Formula & Space group & Functional & Remark & Formation energy [eV/atom] & expt. \\
\hline
S3Cl2 & P21/c & optB88-vdW & doubtful: it includes the strain energy of another functional's geometry & -0.31 & - \\
InGaAlP$_{3}$ & No. 156 & PBE+D3(BJ) & doubtful: it includes the strain energy of another functional's geometry & -0.38 & - \\
Hf$_{5}$CrRu$_{10}$B$_{4}$ & No. 83 & PBE & - & -0.61 & - \\
Ge$_{4}$SSe$_{2}$Te & No. 6 & rev-vdW-DF2 & - & -0.22 & - \\
KLaZr$_{2}$O$_{6}$ & No. 44 & r²SCAN & doubtful: it includes the strain energy of another functional's geometry & -3.53 & - \\
Cd$_{5}$S$_{3}$Te$_{2}$ & No. 119 & LDA & doubtful: it includes the strain energy of another functional's geometry & -0.48 & - \\
ZrTaTi$_{2}$Si$_{4}$ & No. 47 & BLYP & doubtful: it includes the strain energy of another functional's geometry & -0.21 & - \\
Mo$_{2}$SSe$_{3}$ & No. 187 & PBE & doubtful: it includes the strain energy of another functional's geometry & -0.69 & - \\
Ge$_{4}$S$_{2}$TeSe & No. 6 & LDA & doubtful: it includes the strain energy of another functional's geometry & -0.18 & - \\
CsMo$_{2}$O$_{6}$ & No. 227 & LDA & doubtful: it includes the strain energy of another functional's geometry & -2.43 & - \\
TaCoCu & No. 74 & r2SCAN+rVV10 & doubtful: it includes the strain energy of another functional's geometry & 0.05 & - \\
AlB7N8 & Imm2 & SevenNet-0 (machine-learned potential) & doubtful: it includes the strain energy of another functional's geometry & -1.06 & - \\
ReTeMo$_{2}$O$_{12}$ & No. 107 & PBEsol & doubtful: it includes the strain energy of another functional's geometry & -1.42 & - \\
Sr$_{2}$HfSnO$_{6}$ & No. 225 & r²SCAN & doubtful: it includes the strain energy of another functional's geometry & -3.14 & - \\
TiNbC$_{2}$ & No. 123 & PBEsol & doubtful: it includes the strain energy of another functional's geometry & -0.80 & - \\
Zn$_{2}$SeTe & No. 187 & PW91 & doubtful: it includes the strain energy of another functional's geometry & -0.26 & - \\
Al2PSb & P-4m2 & PET-MAD-S 1.6 (machine-learned potential) & - & -0.42 & - \\
Ti$_{3}$V$_{3}$Al$_{2}$C$_{4}$ & No. 164 & LDA & doubtful: it includes the strain energy of another functional's geometry & -0.71 & - \\
Ag$_{2}$H$_{2}$OS & No. 6 & PBEsol & - & -0.27 & - \\
KNbO3 & Pm-3m & PBE & doubtful: it includes the strain energy of another functional's geometry & -2.50 & KNbO3 (orthorhombic perovskite, Amm2): formation enthalpy -1336 kJ/mol (powder, 298 K, oxide melt solution calorimetry with thermochemical cycle) \\
Sn$_{2}$PbSeTe$_{2}$ & No. 156 & r²SCAN & - & -0.39 & - \\
Pb$_{2}$CrSe$_{2}$Te & No. 156 & PBEsol & - & -0.30 & - \\
Mn3TlO4 & Fm-3m & PBE+U & - & -1.53 & - \\
Co$_{3}$Ni$_{2}$Si$_{10}$ & No. 12 & PBE & - & -0.43 & - \\